{"compound": "hexagonal boron nitride", "system": "-1.6% uniaxial strain along [11-20]", "method": "PBE", "remark": "doubtful: the cell may not be fully relaxed", "direction-averaged hole mass mh (harmonic mean) [m_0]": 0.944}
{"compound": "MgSnSSe", "space_group": "Pmm2, orthorhombic", "method": "PBE", "crystallographic density Dx [g/cm3]": 4.296, "average nearest-neighbor distance [Å]": 2.665, "length of lattice vector a [Å]": 4.115, "unit cell dimension b [Å]": 5.587, "lattice constant c [Å]": 4.272, "average nearest-neighbor distance at the 6-coordinate Mg site [Å]": 2.951}
{"compound": "CdZn2O3", "space_group": "Cm, monoclinic", "system": "+3.6% biaxial strain in the (001) plane, other dimensions held", "method": "PBE", "remark": "doubtful: the gap is so narrow that the bands may be crossed or inverted", "computed band gap [eV]": 0.1}
{"compound": "nickeline (nickel arsenide)", "space_group": "P63/mmc, hexagonal", "system": "at 10 GPa", "measured": "NiAs (P63/mmc) at ambient pressure: volume = 14.07 Å³/atom (diffraction)", "method": "r2SCAN+rVV10", "volume per atom [Å³ per atom]": 13}
{"compound": "InGa3Al2P2As4", "space_group": "P1", "method": "PBEsol", "length of lattice vector a [Å]": 6.927, "unit cell dimension b [Å]": 6.928, "lattice constant c [Å]": 6.934, "crystallographic density Dx [g/cm3]": 4.515, "average nearest-neighbor distance [Å]": 2.409, "shortest As–X distance (X in the first shell) [Å]": 2.434}
{"compound": "Co2NiCu", "space_group": "Pmm2, orthorhombic", "system": "-3.6% biaxial strain in the (001) plane, other dimensions held", "method": "MACE-MPA-0 (machine-learned potential)", "E(ε) − E(0) [meV per atom]": 43.22, "average in-plane stress (tensile positive) [GPa]": -19.40}
{"compound": "CdZnSe2", "space_group": "P-4m2, tetragonal", "measured": "CdZnSe2 (alloy, F-43m): band gap = 2.1 eV (experimental value quoted from Adachi's 2009 compilation)", "method": "PBE0", "computed band gap [eV]": 2.6}
{"compound": "beta-indium monoselenide", "measured": "InSe (R3m): bulk modulus = 34.6 GPa (the Reuss average, a lower bound, from the elastic constants)", "method": "r2SCAN+rVV10", "bulk elastic modulus [GPa]": 28}
{"compound": "AgCuAl", "space_group": "P3m1, trigonal", "system": "at 9 GPa", "method": "LAK", "volume per atom [Å³ per atom]": 15}
{"compound": "Sn2BiTaO6", "space_group": "Fm-3m, cubic", "method": "PBE", "crystallographic density Dx [g/cm3]": 7.641, "average nearest-neighbor distance [Å]": 2.225, "length of lattice vector a [Å]": 8.567, "average nearest-neighbor distance at the 12-coordinate Sn site [Å]": 3.033}
{"compound": "W2MoSi6", "space_group": "C222, orthorhombic", "method": "PET-OMat-S (machine-learned potential)", "volume per atom [Å³ per atom]": 14}
{"compound": "tetragonal rutile tin dioxide", "system": "+3.6% biaxial strain in the (001) plane", "measured": "unstrained SnO2 (rutile, P42/mnm): band gap = 3.6 eV (single crystal)", "method": "GW (G0W0 from PBE)", "computed Eg^dir [eV]": 2.057}
{"compound": "CaMg2Bi2", "space_group": "P-3m1, trigonal", "measured": "bulk modulus = 37 GPa (synchrotron XRD in a diamond anvil cell)", "method": "SevenNet-l3i5+D3(BJ) (machine-learned potential)", "bulk elastic modulus [GPa]": 40}
{"compound": "Ti4Si3Ge", "space_group": "P2/m, monoclinic", "system": "-1.6% uniaxial strain along [001]", "method": "PBEsol", "mean density of states in a window of roughly ±0.2 eV centred on EF [states/eV per atom]": 0.517, "E(ε) − E(0) [meV per atom]": 2.301, "stress along the uniaxial loading direction (positive for tension) [GPa]": -2.819}
{"compound": "WSSe", "space_group": "P-3m1, trigonal", "system": "+2.4% uniaxial strain along [1-100], other dimensions held", "measured": "WSSe (alloy, P63/mmc): optical gap = 1.77 eV (1 layer, micro-photoluminescence peak)", "method": "LDA", "computed Eg^dir [eV]": 1.548}
{"compound": "Li6CdZn", "space_group": "R-3m, rhombohedral", "system": "-3.6% biaxial strain in the (0001) plane", "method": "TPSS", "volume per atom [Å³ per atom]": 16}
{"compound": "Pb2HgSeTe2", "space_group": "P3m1", "method": "SevenNet-0 (machine-learned potential)", "ΔHf [eV per atom]": -0.3}
{"compound": "Cr3O", "space_group": "P-31c, trigonal", "system": "-1.2% uniaxial strain along [0001]", "method": "PBEsol", "mean density of states in a window of roughly ±0.4 eV centred on EF [states/eV per atom]": 1.103, "E(ε) − E(0) [meV per atom]": 0.573}
{"compound": "Ba6Mn5O15", "space_group": "R3, rhombohedral", "method": "PBE+U", "volume per atom [Å³ per atom]": 15}
{"compound": "bcc chromium", "measured": "volume = 11.99 Å³/atom (diffraction)", "method": "PBEsol", "volume per atom [Å³ per atom]": 11}
{"compound": "ZrSiC2", "space_group": "P63mc, hexagonal", "method": "PBEsol", "electron effective mass m* [m_0]": 0.21}
{"compound": "Pt2PdNiGe4", "space_group": "Pm, monoclinic", "system": "at 1.5 GPa", "method": "PBE", "volume per atom [Å³ per atom]": 16}
{"compound": "CuAsTe2", "space_group": "P-4m2", "method": "PBEsol", "remark": "doubtful", "lattice constant c [Å]": 5.158}
{"compound": "CdPTe3", "space_group": "C2/m, monoclinic", "system": "-4.5% biaxial strain in the (001) plane, other dimensions held", "method": "PBE+D3(BJ)", "average nearest-neighbor distance [Å]": 2.508, "shortest Cd–X distance (X in the first shell) [Å]": 2.943, "longest Cd–neighbour distance in the first coordination sphere [Å]": 2.948}
{"compound": "Li2CdTa2O7", "space_group": "I4/mmm, tetragonal", "method": "r2SCAN", "remark": "doubtful", "direction-averaged hole mass mh (harmonic mean) [m_0]": 1.952}
{"compound": "In2PSb", "space_group": "Cm", "system": "-1% biaxial strain in the (001) plane", "method": "LDA", "longest P–neighbour distance in the first coordination sphere [Å]": 2.770, "lattice strain perpendicular to the (001) planes [%]": 1.056}
{"compound": "KScTi2O6", "space_group": "Amm2", "method": "r2SCAN", "electron effective mass m* [m_0]": 2.12}
{"compound": "N-phase sodium niobate", "measured": "NaNbO3 (rhombic, Pbcm): formation enthalpy = -1325 kJ/mol (298 K)", "method": "LDA", "remark": "doubtful: it includes the strain energy of another functional's geometry", "ΔHf [eV per atom]": -2.9}
{"compound": "W4CoAg", "space_group": "R-3m, rhombohedral", "method": "EAM (force field)", "remark": "doubtful: it relaxed to a cell whose proportions differ from the given one's by over 8%", "volume per atom [Å³ per atom]": 17}
{"compound": "Sr2TiPbO6", "space_group": "P4/mmm, tetragonal", "system": "at 7.5 GPa", "method": "r2SCAN+rVV10", "computed Eg^dir [eV]": 2.602}
{"compound": "Sr2TiZnO6", "space_group": "P4/mmm, tetragonal", "method": "MACE-MPA-0 (machine-learned potential)", "c44 [GPa]": 51.76}
{"compound": "CoPtAgAl", "space_group": "F-43m, cubic", "system": "on the lattice of RuPtAgAl", "method": "PET-OMat-S (machine-learned potential)", "lowest zone-center optical phonon frequency (negative if imaginary) [cm⁻¹]": 110.9}